formula, symmetry, system, observed, method, remark, result
marcasite-type RuTe2, Pnnm, -, -, HSE03, -, computed minimum vertical band gap 1.691 eV
ordered Cd0.5Zn0.5Te, "Pmc21, No. 26", -, -, OFR2, -, cell volume per atom 31 Å³/atom
LaRuP, P63/mmc, -, -, DFT (PBEsol), -, computed bandgap 0.0 eV
KSSeTl, "Ima2, No. 46", -, -, DFT (PBEsol), -, cell volume per atom 27 Å³/atom
Cu2InSScSe3, "P1, No. 1", -, -, HSE12s, -, computed minimum vertical band gap 2.157 eV
AsIrLa, "I41md, No. 109", -, "band gap 0 eV (a metal, no gap)", r2SCAN meta-GGA, -, computed bandgap 0.0 eV
AuCu2Zn, "I4/mmm, No. 139", -, -, DFT (PBEsol), -, cell volume per atom 13 Å³/atom
ordered AlAs0.75Sb0.25, "P-4m2, No. 115", -, -, DFT (PBEsol), -, heat of formation -0.3 eV/atom
Ca2Ge2NiRu, "P-4m2, No. 115", -, -, PET-OMat-S (machine-learned potential), -, C44 40.54 GPa; Poisson's ratio (Voigt–Reuss–Hill average) 0.239; isotropic aggregate VP 4.605 km/s; polycrystalline transverse sound velocity 2.696 km/s; θD from the mean sound velocity 328.0 K
AgNiScSn, "F-43m, No. 216", -, -, HSE06 hybrid DFT, -, B0 114 GPa
PdRu3Y4, "P4/mmm, No. 123", -, -, DFT (PBEsol), without LO-TO splitting, highest-frequency Γ mode without LO–TO splitting 226 1/cm
Ga3SnCN3, Pm, -, -, r²SCAN+D3(BJ)-ATM, -, mh* (harmonic average over directions) 0.381 mₑ
ordered Mg0.25Cd0.25Zn0.5Te, "P3m1, No. 156", -, -, DFT (PBEsol), -, θD from the mean sound velocity 188.6 K
B2NiY, "Amm2, No. 38", -, -, DFT-LDA, doubtful: it includes the strain energy of another functional's geometry, heat of formation -0.3 eV/atom
linzhiite (FeSi2), -, -, -, DFT-LDA, -, electronic density of states near the Fermi level (within about 0.2 eV) 0.383 states/eV per atom; Fermi velocity averaged over the Fermi surface 2.456 10⁵ m/s
half-Heusler PtSbSc, -, biaxially strained by -1% in the (110) plane, -, r2SCAN meta-GGA, -, "lowest zone-centre optic mode frequency (negative when imaginary) 154.1 1/cm; mean κ_lat (T = 300 K) 12.95 W m⁻¹ K⁻¹; mean phonon thermal conductivity κph at room temperature, excluding phonon-isotope scattering 13.04 W m⁻¹ K⁻¹"
SnSi3Ge6, Cm, +1.12% shear strain between [010] and [100], -, DFT (PBEsol), -, lowest zone-centre optic mode frequency (negative when imaginary) 62.20 1/cm
Ga2SeTe2, "Imm2, No. 44", -, "Ga2SeTe2 (defect zincblende with ordered vacancy planes, F-43m): band gap 1.22 eV (optical transmission and reflectance)", HISS, -, computed minimum vertical band gap 2.312 eV
Al4Cl4SSe3, "P3m1, No. 156", -, -, r²SCAN+D3(BJ), -, electron band mass 0.35 mₑ
Sc2GeSe, R-3m, -, -, r2SCAN meta-GGA, -, "electronic density of states near the Fermi level (within about 0.2 eV) 0.160 states/eV per atom; Fermi velocity averaged over the Fermi surface 5.574 10⁵ m/s; ħω_p (directional average) 2.447 eV; ħω_p,ab 2.523 eV; free-carrier plasma energy in the c direction 2.288 eV; orientation-averaged ρλ product 47.34 10⁻¹⁶ Ω m²"
W3Fe5, P4/mmm, -, -, HSE06 hybrid DFT, -, C13 147.1 GPa; C33 309.3 GPa; C44 82.69 GPa; highest spin moment of any atom 2.923 Bohr magnetons; Poisson's ratio (Voigt–Reuss–Hill average) 0.309; isotropic aggregate VP 5.037 km/s
Pt2S2SeTe, Pm, +2.25% shear strain between [010] and [100], -, r²SCAN+D3(BJ), -, electronic density of states near the Fermi level (within about 0.2 eV) 0.178 states/eV per atom; strain energy 1.191 meV/atom; σ_shear 0.812 GPa
AuH2Li, "R-3m, No. 166", +3% axial strain in the [0001] direction, -, PBEsol on HSE06 bands+SOC, -, "directionally averaged electron mobility at room temperature 1407 cm² V⁻¹ s⁻¹; electron mobility μe in the loading direction at room temperature 328.8 cm² V⁻¹ s⁻¹; μn (⊥ stress, avg., 300 K) 1946 cm² V⁻¹ s⁻¹"
BiFeLa3, "R3m, No. 160", biaxially strained by -1% in the (0001) plane, -, HSE12s+SOC, -, cell volume per atom 29 Å³/atom
InGa5N6, P3m1, -, -, r²SCAN+D4, -, cell volume per atom 12 Å³/atom
In2Al3As3P2, R3m, -, -, HSE06 hybrid DFT, -, heat of formation -0.5 eV/atom
InO2Pd, "R-3m, No. 166", -, -, HSE12, -, cell volume per atom 14 Å³/atom
NiSiTa, "F-43m, No. 216", biaxially strained by +2% in the (001) plane, -, DFT (PBEsol), -, ρ(300 K) 61 μΩ-cm
CrB-type BNb, "Cmcm, No. 63", biaxially strained by +1.6% in the (001) plane, -, DFT-LDA, -, electronic density of states near the Fermi level (within about 0.2 eV) 0.257 states/eV per atom; Fermi velocity averaged over the Fermi surface 5.688 10⁵ m/s
SY4, "R-3m, No. 166", -, -, optB88-vdW, -, heat of formation -0.9 eV/atom
CaNiCu2, R3m, -, -, DFT-LDA, -, cell volume per atom 16 Å³/atom
CoGa4Ge4Ni3, "I-42m, No. 121", "-3.6% strain along the [110] axis, no transverse cell relaxation", -, HSE06 hybrid DFT, -, "electronic density of states near the Fermi level (within about 0.4 eV) 0.302 states/eV per atom; strain energy 12.58 meV/atom; uniaxial stress (+ tensile, − compressive) -8.083 GPa"